Simulation summary

formula; space group; system; theory; remark; result; observed
TiAgIrRu; P3m1, no. 156; -; DFT-PBEsol; -; "density of states within about 0.2 eV of the Fermi level 1.313 states/eV per atom; mean Fermi velocity 2.544 10⁵ m/s; Drude plasma energy (mean over directions) 4.392 eV; Drude plasma energy (in the basal plane) 4.866 eV; Drude plasma energy (along c) 3.244 eV; resistivity times mean free path, ρλ (mean over directions) 7.920 10⁻¹⁶ Ω m²"; -
InYN₂; P3m1, no. 156; -; DFT-PBEsol; -; "shear modulus (Hill average) 34.91 GPa; Young's modulus (Hill average) 94.94 GPa; elastic constant C11 191.9 GPa; elastic constant C12 108.8 GPa; elastic constant C13 99.82 GPa"; -
Mo₂GeSi₃; P4mm, no. 99; -; DFT-PBEsol; -; bulk modulus 208 GPa; -
AgLa; Pm-3m, no. 221; -; DFT-PBE; -; volume 28.1 Å³/atom; volume = 26.58 Å³/atom (diffraction)
TaNbN2; Pmm2; -; PBE+rVV10L; -; volume 11.0 Å³/atom; -
CdZrO₃ (cadmium zirconate); R-3, no. 148; -; DFT (LDA); -; "elastic constant C33 182.2 GPa; elastic constant C44 37.34 GPa; Poisson's ratio (Hill average) 0.365; longitudinal speed of sound in a polycrystal 5.898 km/s; transverse speed of sound in a polycrystal 2.720 km/s; elastic Debye temperature 390.6 K"; -
half-Heusler niobium iron antimonide; -; -; GW (G0W0@PBEsol); -; computed smallest direct gap 0.908 eV; -
HgZnS2; P63mc; -; PET-OMat-S (machine-learned potential); -; "shear modulus (Hill average) 22.68 GPa; Young's modulus (Hill average) 60.09 GPa; elastic constant C11 83.48 GPa; elastic constant C12 43.02 GPa; elastic constant C13 38.61 GPa; elastic constant C33 108.6 GPa"; -
MgO; Fm-3m; -; PET-MAD-S 1.6 (machine-learned potential); -; volume 9.3 Å³/atom; volume = 9.35 Å³/atom (300 K, diffraction)
Sn2ZnO3; P-3m1; -; SCAN; -; density of states within about 0.2 eV of the Fermi level 0.130 states/eV per atom; -
FeSi-type AlPt; -; at a pressure of 5 GPa; DFT-PBEsol; without LO-TO splitting; top optical phonon 362 cm-1; -
LaAlSi; P-6m2; -; DFT-PBEsol; -; "mean Fermi velocity 4.125 10⁵ m/s; Drude plasma energy (mean over directions) 1.848 eV; Drude plasma energy (in the basal plane) 1.886 eV; resistivity times mean free path, ρλ (mean over directions) 64.79 10⁻¹⁶ Ω m²; resistivity times mean free path, ρλ (in the basal plane) 62.93 10⁻¹⁶ Ω m²; resistivity times mean free path, ρλ (along c) 68.85 10⁻¹⁶ Ω m²"; LaAlSi (I41md): plasma energy = 1.49 eV (single crystal, 295 K, infrared reflectivity)
GaAs (gallium monoarsenide); -; +1.2% strain applied along the [110] axis; DFT-PBEsol; -; "shear modulus (Hill average) 42.67 GPa; Young's modulus (Hill average) 105.8 GPa; energy relative to the unstrained cell 1.019 meV/atom; Poisson's ratio (Hill average) 0.240; longitudinal speed of sound in a polycrystal 4.872 km/s"; "unstrained GaAs (F-43m): Young's modulus = 124 GPa, Poisson's ratio = 0.24, longitudinal speed of sound = 5.15 km/s (acoustic velocity for backward Brillouin scattering); unstrained GaAs (zincblende, F-43m): shear modulus = 48.8 GPa (isotropic polycrystal average)"
Zn₅La; P6/mmm, no. 191; -; DFT-PBEsol; -; density of states within about 0.2 eV of the Fermi level 0.399 states/eV per atom; -
zinc-blende ZnS; -; -; GW (G0W0@PBE); -; computed band gap 3.39 eV; band gap = 3.6 eV (sphalerite, at Γ)
half-Heusler PtHfGe; F-43m, no. 216; -1% (110) biaxial strain; HSE06@PBE; -; computed band gap 1.30 eV; -